According to hybrid DFT (HSE06), the (100) surface of LaTeF in P4/nmm (10.6 Å film) has an electron affinity (EA) of 2.60 eV. According to PBE+D3(BJ), a 2D sheet of LiOH in No. 129 (3 layers thick) has an electron affinity (EA) of 1.05 eV. According to DFT (r2SCAN), a (11-20) slab of Zn3SeTe2 in No. 156 (slab thickness = 8.5 Å) has an electron affinity (EA) of 3.38 eV. According to DFT-LDA, a sheet of W2MoS3Se3 in Cm (2 layers) (remark: doubtful) has an electron affinity (EA) of 4.37 eV. At the DFT (PBE) level, a (100) slab of HfGeO4 in No. 65 (slab thickness = 13.0 Å) shows an electron affinity (EA) of 6.71 eV. At the DFT (PBEsol) level, a sheet of Mo3WP4Br4 (remark: doubtful) shows an electron affinity (EA) of 3.18 eV. At the HSE06@PBE level, a (100) slab of anatase HfO2 (slab thickness = 8.0 Å) shows an electron affinity (EA) of 1.90 eV. Measurements on HfO2 (phase not stated) find an electron affinity of 2.5 eV. At the PBE+D3(BJ) level, a sheet of Bi3AsSe6 in Cm (1 layer) (remark: doubtful) shows an electron affinity (EA) of 5.01 eV. According to DFT (PBEsol), a neutral S vacancy in a sheet of WMo2S6 (36-atom cell) has an electron affinity (EA) of 4.67 eV. At the BLYP level, the (010) surface of SnGeO4 in Cmmm (13.1 Å film) shows an electron affinity (EA) of 6.31 eV. According to DFT (PBEsol), a (010) slab of baddeleyite (ZrO2) (slab thickness = 10.4 Å) has an electron affinity (EA) of 1.54 eV. In the lab, ZrO2 (phase not stated) shows an electron affinity of 2.5 eV. According to HSE06@PBE, a (100) slab of GeSiO4 in No. 113 (slab thickness = 4.3 Å) has an electron affinity (EA) of 5.02 eV. According to DFT (PBEsol), a (0001) slab of Sr3AlN3 in No. 176 (slab thickness = 5.3 Å) has an electron affinity (EA) of 2.52 eV. According to DFT-LDA, a 2D sheet of 3R-GaSe (2 layers thick) has an electron affinity (EA) of 4.37 eV. As measured, GaSe (phase not stated) has an electron affinity of 3.35 eV. According to rSCAN, a 2D sheet of In2BrCl (remark: doubtful) has an electron affinity (EA) of 2.50 eV. At the DFT (PBEsol) level, a (11-20) slab of ZnSnN2 in No. 160 (slab thickness = 6.8 Å) shows an electron affinity (EA) of 4.81 eV. According to DFT (r2SCAN), a (010) slab of In3AsSb2 in No. 44 (slab thickness = 13.5 Å) has an electron affinity (EA) of 4.22 eV. At the hybrid DFT (HSE06) level, a 2D sheet of Bi4S3Te3 in No. 12 (number of layers: 1) shows an electron affinity (EA) of 4.86 eV. According to TPSS, a (010) slab of GeSe2 in No. 43 (slab thickness = 15.7 Å) has an electron affinity (EA) of 4.35 eV. According to HSE06@PBE, the (11-20) surface of Zn3STe2 in P3m1 (4.1 Å film) has an electron affinity (EA) of 2.70 eV. At the vdW-DF-cx level, a (11-20) slab of ZnSiN2 in No. 160 (slab thickness = 6.1 Å) shows an electron affinity (EA) of 4.13 eV. At the hybrid DFT (HSE06) level, a sheet of Janus SnSSe in P3m1 (2 layers) (remark: doubtful) shows an electron affinity (EA) of 5.38 eV. According to RPBE, the (11-20) surface of CuPt-ordered In2SbAs in R3m (6.8 Å film) has an electron affinity (EA) of 4.09 eV. According to r2SCAN+D3(BJ), a 2D sheet of monoclinic InSe (number of layers: 1) has an electron affinity (EA) of 3.59 eV. In experiments on InSe (layered, R3m), the electron affinity is 4.45 eV (few layers). At the HSE06@PBE level, a sheet of Hf3ZrSe8 in C2/m (2 layers) shows an electron affinity (EA) of 4.69 eV. At the DFT-LDA level, the (010) surface of In4O3Te3 in Cm (8.3 Å film) shows an electron affinity (EA) of 4.80 eV. According to BLYP, a (11-20) slab of CaCd2As2 in No. 164 (slab thickness = 8.9 Å) has an electron affinity (EA) of 3.68 eV. At the DFT (PBEsol) level, a (100) slab of ScAlO3 in No. 12 (slab thickness = 12.3 Å) shows an electron affinity (EA) of 2.28 eV. At the HSE06@PBE level, a (001) slab of scheelite-type SrWO4 (slab thickness = 11.8 Å) shows an electron affinity (EA) of 2.14 eV. According to DFT (PBE), the (110) surface of BC2N in P2221 (5.1 Å film) has an electron affinity (EA) of 4.24 eV. At the PBEsol+D3 level, a 2D sheet of paraguanajuatite (Bi2Se3) (2 layers thick) shows an electron affinity (EA) of 5.19 eV. At the DFT-LDA level, a (110) slab of RbKCl2 in No. 123 (slab thickness = 12.5 Å) shows an electron affinity (EA) of 1.44 eV.